DFT results

1. Al₃BN₄ in P4̄3m, #215: DFT (PBE) Hill-averaged shear modulus GH 144.5 GPa, E_VRH 356.1 GPa, elastic tensor component C11 343.4 GPa, elastic tensor component C12 160.4 GPa, elastic tensor component C44 196.3 GPa
2. lead aluminum hafnium oxide PbAl₂HfO₆ in I4̄2m, #121: DFT (PBEsol) a-axis lattice constant 5.211 angstrom, lattice constant c 7.556 angstrom, crystallographic density Dx 8.670 g/cm3, average nearest-neighbour interatomic distance 1.992 angstrom
3. lithium hafnium phosphide Li₅HfP₃ in C2/c, #15, (001)-plane biaxial strain: -0.8%: DFT (PBE) a-axis lattice constant 13.20 angstrom, lattice parameter b 5.973 angstrom, lattice constant c 8.470 angstrom, crystallographic density Dx 3.210 g/cm3, average nearest-neighbour interatomic distance 2.526 angstrom, shortest Li–X distance (X in the first shell) 2.502 angstrom
4. Zn6MoWN8 in Pm, +1.5% biaxial strain in the (010) plane: DFT (r2SCAN) (remark: doubtful) electron effective mass 1.61 m0
5. simple cubic Bi: DFT (r2SCAN) atomic volume 34.4 Å³ per atom; vs lab value: Bi (R-3m): volume 34.99 Å³/atom (4 K, diffraction)
6. Li₅SbO₅ in C2/m, #12, +3% [001] uniaxial strain, lateral dimensions fixed: HSE06@PBE computed E_gap 4.67 eV
7. HfO2 in P42/nmc, at 4 GPa: DFT (r2SCAN) low-frequency dielectric constant 65.2; vs lab value: HfO2 (phase not stated) at ambient pressure: static permittivity 25 (298 K)
8. CuPTe₂ in R3̄m, #166: r2SCAN+D3(BJ)-ATM+SOC N(E) within ~0.2 eV of EF 0.343 states/eV per atom